TlC3H2S (P-1): calculated and measured properties

Volume. Calculations give 14.83 Å³/atom with r2SCAN meta-GGA. In the lab it is 14.46 Å³/atom (298 K, diffraction).